Calculated properties

r²SCAN predicts that barium squarate (BaC4O4) [I4/mcm, tetragonal] (remark: without LO-TO splitting) has a top optical phonon of 1821 cm-1.

r²SCAN gives ZnAlPSe [R3m, rhombohedral] (remark: without LO-TO splitting) a top optical phonon of 436 cm-1.

r²SCAN+rVV10 gives GeTeSe [C2/m] (remark: without LO-TO splitting) a top optical phonon of 291 cm-1.

r²SCAN gives lanthanum magnesium titanate (La2MgTiO6) [R-3, rhombohedral] (remark: has imaginary modes; without LO-TO splitting) a top optical phonon of 729 cm-1. Experimentally, La2MgTiO6 (P21/c) has a highest zone-centre phonon of 722.2 cm⁻¹ (powder, Raman).